Simulation summary

At the r2SCAN level, Br₂La₂NaZn₅ (R3̄m, rhombohedral) shows a mean atomic volume of 22.8 A^3/atom.
According to PBEsol, CuSiY (P6₃/mmc, hexagonal) has a mean atomic volume of 18.0 A^3/atom. In the lab, it shows a volume of 18.49 Å³/atom (diffraction).
At the r2SCAN level, Cu₂P₂SSe (P2₁, monoclinic) shows a mean atomic volume of 18.2 A^3/atom.
At the r2SCAN+rVV10 level, KP₃Zn₄ (R3̄m, rhombohedral) shows a mean atomic volume of 19.6 A^3/atom. When it is measured, the volume is 20.19 Å³/atom (200 K, diffraction).
According to r2SCAN, Ga₃IrPt₂Zr₃ (P6̄2m, hexagonal) has a mean atomic volume of 17.5 A^3/atom.
According to r2SCAN, BaPb₂Tl₂ (I4/mmm, tetragonal) has a mean atomic volume of 35.6 A^3/atom.
According to r2SCAN+rVV10, SbTe2 (P-3m1) has a mean atomic volume of 31.7 A^3/atom.
According to r2SCAN+rVV10, Ag₂HfMnSe₄ (Pm, monoclinic) has a mean atomic volume of 22.6 A^3/atom.